{"formula": "Pb4InZr27Ba4", "sg": "Cmm2, No. 35", "xc": "r2SCAN", "surface energy of the lowest termination of the easiest face [J/m²]": 0.23, "work function of the lowest termination of the easiest face [eV]": 2.46}
{"formula": "Ba3SnSe3S", "sg": "R3m", "xc": "r2SCAN+rVV10", "calculated least direct gap [eV]": 1.42}
{"formula": "SbTe2", "sg": "C2/m, No. 12", "xc": "r2SCAN+D4", "bulk modulus [GPa]": 21}
{"formula": "Re2Zn4Te5O26", "sg": "R-3, No. 148", "xc": "r2SCAN+rVV10", "volume [Å³ per atom]": 12.2}
{"formula": "BeTe", "sg": "P63mc", "case": "interstitial H", "xc": "r2SCAN+rVV10, against HSE06's band edges", "defect's deepest level, from the nearer band edge [eV]": 0.73, "defect's donor level, below the conduction-band bottom [eV]": 2.15, "defect's acceptor level, above the valence-band top [eV]": 0.73, "formation energy of interstitial H⁺ at the valence-band top [eV]": 1.66}
{"formula": "Y3Si6N11", "sg": "P4bm", "xc": "an estimate of Ce³⁺'s light (r2SCAN+U ΔSCF and a learned potential's force constants, scaled to measurement)", "estimated energy of Ce³⁺'s 5d-4f emission [eV]": 2.08}
{"formula": "WLa2O6", "sg": "P-3, No. 147", "xc": "r2SCAN+U", "density [g/cm³]": 7.53}
{"formula": "TiAu12", "sg": "Im-3", "case": "(310) surface", "xc": "r2SCAN", "work function [eV]": 5.11}
{"formula": "BaLa3SbTe3", "sg": "P63mc", "xc": "r2SCAN+rVV10", "bulk modulus [GPa]": 50}
{"formula": "MoNa2O4", "sg": "R-3, No. 148", "case": "(21-31) surface plane", "xc": "r2SCAN", "surface energy [J/m²]": 0.28}
{"formula": "Tc2WSi", "sg": "Cm, No. 8", "xc": "r2SCAN", "volume [Å³ per atom]": 14.3}
{"formula": "AlTa2Ti2C3", "sg": "P6_3mc, No. 186", "xc": "r2SCAN", "bulk modulus [GPa]": 215}
{"formula": "BaCsSb", "sg": "P4/nmm, No. 129", "xc": "HSE06+D3", "calculated band gap [eV]": 1.78}
{"formula": "Ba3Tl2O6", "sg": "I4/mmm, No. 139", "xc": "HSE06", "calculated band gap [eV]": 0.09}
{"formula": "YKSiS4", "sg": "P2_1, No. 4", "xc": "r2SCAN+rVV10", "shear modulus [GPa]": 18, "Young's modulus [GPa]": 46}
{"formula": "GaZnCa2", "sg": "Fm-3m, No. 225", "xc": "r2SCAN", "magnetic moment [μB per atom]": 0.00}
{"formula": "Au2Zr4C3", "sg": "P-3m1, No. 164", "case": "(0001) surface plane", "xc": "r2SCAN", "work function [eV]": 3.52}
{"formula": "ZnCu2LaSr2Si3", "sg": "Cmcm, No. 63", "case": "(3 1 2) surface plane", "xc": "LDA", "work function [eV]": 3.63}
{"formula": "WRbO3", "sg": "Pm-3m, No. 221", "xc": "PBEsol", "bulk modulus [GPa]": 217}
{"formula": "Cs3TaO4", "sg": "Pmmn", "xc": "r2SCAN+rVV10", "density [g/cm³]": 5.48, "energy above competing phases [meV/atom]": 5, "cohesive energy [eV/atom]": 5.23}
{"formula": "AlNiLa3S7", "sg": "P6_3, No. 173", "case": "(10-10) surface plane", "xc": "r2SCAN", "remark": "on (10−10), C next to Ni, H to Ni and S", "barrier to splitting gaseous CH4 in r2SCAN [eV]": 1.4, "barrier to splitting adsorbed CH4 in r2SCAN [eV]": 1.61, "transition-state energy for splitting CH4 in r2SCAN [eV]": 1.40}
{"formula": "FeSi-type OsSi", "sg": "P2_13, No. 198", "case": "without spin polarization", "xc": "r2SCAN", "bulk modulus [GPa]": 224}
{"formula": "AlB2-type VB2", "sg": "P6/mmm, No. 191", "xc": "r2SCAN", "density [g/cm³]": 5.18, "energy above competing phases [meV/atom]": -61, "cohesive energy [eV/atom]": 6.44, "states at Fermi level [per eV per atom]": 0.40, "expt.": "density = 5.05 g/cm³, cohesive energy = 438.2 kcal/mol (derived from formation enthalpy at 298 K)"}
{"formula": "kesterite SnBeCu2S4", "case": "(2 1 3) surface plane", "xc": "r2SCAN", "remark": "may be polar", "surface energy [J/m²]": 0.58}
{"formula": "AlBeZnPN4", "sg": "I-4, No. 82", "xc": "HSE06", "bulk modulus in HSE06 [GPa]": 216, "shear modulus in HSE06 [GPa]": 140, "Young's modulus in HSE06 [GPa]": 345}
{"formula": "ThLa23OTe46", "sg": "P1, No. 1", "xc": "r2SCAN", "formation energy [eV per atom]": -1.65}
{"formula": "Ti3Lu2Rb2O10", "sg": "Pbca, No. 61", "xc": "r2SCAN", "volume [Å³ per atom]": 13.0}
{"formula": "ZnNa2GeO4", "sg": "Pna2_1, No. 33", "xc": "r2SCAN", "volume [Å³ per atom]": 13.2, "expt.": "ZnNa2GeO4 (Pc): volume = 13.26 Å³/atom (diffraction)"}
{"formula": "Be2Pd3Ac", "sg": "P6/mmm, No. 191", "xc": "r2SCAN", "magnetic moment [μB per atom]": 0.00}
{"formula": "GdBeAlO4", "sg": "Pnma", "xc": "r2SCAN", "density [g/cm³]": 6.20, "energy above competing phases [meV/atom]": 156, "cohesive energy [eV/atom]": 6.51}
{"formula": "Sn2GeMo3O12", "sg": "Pnma, No. 62", "xc": "r2SCAN", "share of the equilibrium shape on its main form of face [%]": 77, "flatness of the equilibrium shape": 1.15}
{"formula": "La7SbO12", "sg": "R-3, No. 148", "xc": "r2SCAN+rVV10", "volume [Å³ per atom]": 17.9}